Q: What does PBE+D4 give for NaTl-type lithium aluminide (-1.5% [111] uniaxial strain)?
A: The theoretical band-gap energy is 0.00 eV.
As measured, unstrained LiAl (NaTl type, Fd-3m) has a band gap of 0 eV (metallic, no gap).

Q: What does LDA give for BGaP2 (space group P-4m2) (under biaxial strain of +3% in the (001) plane)?
A: The theoretical band-gap energy is 0.56 eV.

Q: What does PBE0@PBE give for cubic cadmium selenide (space group F-43m) (under biaxial strain of +0.8% in the (111) plane)?
A: The theoretical band-gap energy is 2.01 eV.
As measured, unstrained CdSe (zincblende, F-43m) has a band gap of 1.7 eV (300 K).

Q: What does HSE06 give for indium(III) phosphide?
A: The theoretical band-gap energy is 1.49 eV.
Experimentally, it has a band gap of 1.42 eV (zincblende, 0 K).

Q: What does HSE06@PBE give for CuAu-ordered GaInP2 (space group P-4m2) (under biaxial strain of +1.5% in the (001) plane)?
A: The theoretical band-gap energy is 1.69 eV.
In experiments on unstrained Ga0.5In0.5P (alloy, F-43m), the band gap is 1.9 eV (298 K, direct, random alloy (disordered Ga/In)).

Q: What does r2SCAN give for hexagonal tungsten carbide (space group P-6m2) (pressure: 5 GPa)?
A: The theoretical band-gap energy is 0.00 eV.
In the lab, WC (P-6m2) at ambient pressure shows a band gap of 0 eV (a metal, no gap).

Task: estimate the HSE06 result for Ca3NSb (space group Pm-3m) (under uniaxial strain of +3.6% in the [001] direction, other dimensions fixed).
Answer: theoretical band-gap energy 1.06 eV

Q: What does rev-vdW-DF2 give for GeSi3 (space group P-4m2) (applied [110]–[001] shear of +4.5%) (remark: doubtful: so small a gap may close between the k-points)?
A: The theoretical band-gap energy is 0.03 eV.

Q: What does GW (G0W0 from PBE) give for cubic zinc(II) sulfide (pressure: 1.5 GPa)?
A: The theoretical band-gap energy is 3.45 eV.
As measured, ZnS (sphalerite, F-43m) has a band gap of 3.8 eV (p-type).

Task: estimate the PBEsol result for B1 zirconium monocarbide (pressure: 16 GPa).
Answer: theoretical band-gap energy 0.00 eV

Q: What does HSE06@PBE give for AlIn2N3 (space group I-4m2)?
A: The theoretical band-gap energy is 1.50 eV.

Q: What does revTPSS give for sodium (space group Im-3m) (pressure: 6 GPa)?
A: The theoretical band-gap energy is 0.00 eV.
Experiment gives Na (bcc, Im-3m) at ambient pressure a band gap of 0 eV (a metal, no gap).

Task: estimate the PBEsol result for CN2Ti2V (space group P3m1).
Answer: theoretical band-gap energy 0.00 eV

Q: What does PBE+SOC give for Ga2InN3 (space group P3m1)?
A: The theoretical band-gap energy is 0.33 eV.

Q: What does LDA (VWN) give for AlCHfN (space group R3m)?
A: The theoretical band-gap energy is 0.00 eV.

Task: estimate the LDA result for L12 Ir3Nb.
Answer: theoretical band-gap energy 0.00 eV

Task: estimate the HSE06@PBE result for rock-salt barium sulphide (space group Fm-3m) (pressure: 1 GPa).
Answer: theoretical band-gap energy 2.99 eV
When BaS (rock salt, Fm-3m) at ambient pressure is measured, the band gap is 3.8 eV (indirect).

Task: estimate the RPBE result for CsCl-type RuZr.
Answer: theoretical band-gap energy 0.00 eV

Task: estimate the HSE06@PBE result for GaF3 (space group R-3c).
Answer: theoretical band-gap energy 7.32 eV
As measured, GaF3 (R-3c) has a band gap of 9.6 eV (rhombohedral).

Q: What does LDA give for rock-salt RbI (space group Fm-3m)?
A: The theoretical band-gap energy is 3.74 eV.
When it is measured, the band gap is 6.1 eV (rocksalt).

Q: What does PBE+D3(BJ) give for MgO (space group Fm-3m) (-1.5% biaxial strain in the (001) plane, other dimensions held)?
A: The theoretical band-gap energy is 5.08 eV.
When unstrained MgO (Fm-3m) is measured, the band gap is 7.8 eV.

Task: estimate the HSE06@PBE result for α-boron suboxide (under biaxial strain of -3% in the (0001) plane).
Answer: theoretical band-gap energy 2.96 eV

Task: estimate the vdW-DF result for LuRu (space group Pm-3m).
Answer: theoretical band-gap energy 0.00 eV

Task: estimate the HSE06@PBE result for B3N2P (space group I-4m2).
Answer: theoretical band-gap energy 2.16 eV